DFT results

Task: estimate the r2SCAN+D3(BJ) result for C6H4ClN3 (space group P-1).
Answer: a 6.329 Å, b lattice parameter 7.025 Å, c-axis lattice parameter 7.921 Å, density 1.750 g cm⁻³, mean nearest-neighbour distance 1.219 Å and smallest first-neighbour distance of nitrogen 1.315 Å
Experimentally, it has a = 6.376, b = 7.08, c = 7.992 Å (single crystal, 100 K, single-crystal diffraction, on the paper's own axes).

Task: estimate the DFT (r2SCAN) result for yttrium disilicide (space group Cmcm).
Answer: a 3.819 Å, b lattice parameter 16.84 Å, c-axis lattice parameter 3.771 Å, density 3.974 g cm⁻³ and mean nearest-neighbour distance 2.643 Å
Experiment gives YSi2 (α) a density of 4.52 g/cm³ (X-ray).

Task: estimate the DFT (r2SCAN) result for N4 Sc2 Ti3 (space group P-3m1).
Answer: a 3.071 Å, c-axis lattice parameter 12.44 Å, density 4.735 g cm⁻³, mean nearest-neighbour distance 2.140 Å, smallest first-neighbour distance of titanium 2.103 Å and largest Ti–ligand distance in the first coordination shell 2.131 Å

Q: What does DFT (r2SCAN) give for Co6 Nb1 Ti5 (space group Cmmm) (at 4 GPa)?
A: The a is 4.209 Å, the b lattice parameter is 12.64 Å, the c-axis lattice parameter is 5.974 Å, the density is 7.168 g cm⁻³, the mean nearest-neighbour distance is 2.558 Å and the smallest first-neighbour distance of cobalt is 2.546 Å.